Computed values

With r²SCAN, we obtain for La2C2SO [Cm, monoclinic] a volume of 21 Å³ per atom.

Calculations on In2SSe2 [Cm, monoclinic] with GGA-PBEsol yield a volume of 28 Å³ per atom.

Calculations on AlGa5N2Sb4 [P3m1, trigonal] with HSE06 yield a volume of 23 Å³ per atom.

Calculations on NbB4 [P63/mmc] with PET-OMAD-S (machine-learned potential) yield a volume of 9 Å³ per atom.

Calculations on Ca2SeF2 [P-3m1, trigonal] with r²SCAN yield a volume of 18 Å³ per atom.

Calculations on AsSb3Se4Te2 [Pm, monoclinic] with PET-OMat-S+D3(BJ) (machine-learned potential) yield a volume of 27 Å³ per atom.

With SevenNet-0 (machine-learned potential), we obtain for PbAg5 [R32, rhombohedral] a volume of 20 Å³ per atom.

With r²SCAN, we obtain for Pt2Mo-type VNi2 [Immm] (-0.8% biaxial strain in the (010) plane) a volume of 11 Å³ per atom. Experiment gives unstrained VNi2 (Immm) a volume of 11.57 Å³/atom (diffraction).

Calculations on TiSiC2 [P63mc, hexagonal] (-4.5% biaxial strain in the (10-10) plane) with r²SCAN yield a volume of 11 Å³ per atom.

With GGA-PBEsol, we obtain for InFe2Nb [Fm-3m, cubic] (-1% biaxial strain in the (110) plane) a volume of 14 Å³ per atom.

With MS-B86bl, we obtain for WTi [Cmmm, orthorhombic] a volume of 16 Å³ per atom.

Calculations on DyCa2O3 [P-3m1, trigonal] with HSE06 yield a volume of 14 Å³ per atom.

Calculations on Ga2PtV [P4/mmm, tetragonal] with LDA yield a volume of 14 Å³ per atom.

Calculations on Ti6CN5 [P-3m1, trigonal] with GGA-PBEsol yield a volume of 9 Å³ per atom.

With MACE-MPA-0 (machine-learned potential), we obtain for Hf2Zn2SO5 [P1, triclinic] a volume of 13 Å³ per atom.

With r²SCAN, we obtain for ScGaAl2N4 [Pmm2] (+4.5% biaxial strain in the (001) plane) a volume of 12 Å³ per atom.

Calculations on Be2SrP2 [I4/mmm, tetragonal] with r²SCAN yield a volume of 17 Å³ per atom.

Calculations on SnScSr [P4/nmm, tetragonal] with GAM (remark: doubtful: it relaxed to a cell whose proportions differ from the given one's by over 8%) yield a volume of 33 Å³ per atom.

With vdW-DF3-opt2, we obtain for BiO2 [C2/c] (-1.6% uniaxial strain along [100]) a volume of 14 Å³ per atom. As measured, unstrained BiO2 (C2/c) has a volume of 13.98 Å³/atom (diffraction).

Calculations on SnSi4C [Imm2, orthorhombic] (at 12 GPa) with HSE06 yield a volume of 17 Å³ per atom.

With SevenNet-0 (machine-learned potential), we obtain for Zn3CdSe3Te [P3m1, trigonal] (+1.5% uniaxial strain along [11-20]) a volume of 27 Å³ per atom.

With GGA-PBEsol, we obtain for SnLiRbCl6 [P312, trigonal] a volume of 30 Å³ per atom.

With CHGNet 0.3.0 (machine-learned potential), we obtain for SnMgPb2Te4 [R3m, rhombohedral] (-1% biaxial strain in the (11-20) plane) a volume of 33 Å³ per atom.

With SevenNet-0 (machine-learned potential), we obtain for Mo7Ti [P4/mmm, tetragonal] a volume of 16 Å³ per atom.